Calculated properties

Formula, Symmetry, System, Method, Result, experiment
K2CdPb, Cmcm, -, SG4, lowest optical phonon at the zone centre (negative if imaginary) 38.85 cm⁻¹, -
InAl3SbAs3, P3m1, on the lattice of GaAl3SbAs3, DFT-HSE06, calculated band gap 1.21 eV, -
PtZn2Cu4, R3m, -, SOGGA, density of states within about 0.2 eV of the Fermi level 0.349 states/eV per atom, -
monoclinic MnIrO4, No. 10, -, r2SCAN+SOC, "density of states within about 0.2 eV of the Fermi level 0.332 states/eV per atom; largest spin moment on one atom 3.014 μB; largest orbital moment on one atom, in size 0.272 μB", -
Fe3Ni2, P4/mmm, +0.8% uniaxial strain along [100], DFT-r2SCAN, volume 11.4 Å³ per atom, -
cubic Hf3NbAl12, No. 229, -, SevenNet-0 (machine-learned potential), longitudinal speed of sound in a polycrystal 4.836 km/s; transverse speed of sound in a polycrystal 1.911 km/s; elastic Debye temperature 251.8 K, -
C3NH5I, -, "2D slab, on the lattice of C3NH5Br", HSEsol, calculated smallest direct gap 4.761 eV, -
brannerite-type zinc metavanadate, -, +1.5% biaxial strain in the (010) plane, GLLB-SC, calculated band gap 3.68 eV, "unstrained ZnV2O6 (C2/m): band gap = 2.09 eV (powder, diffuse reflectance)"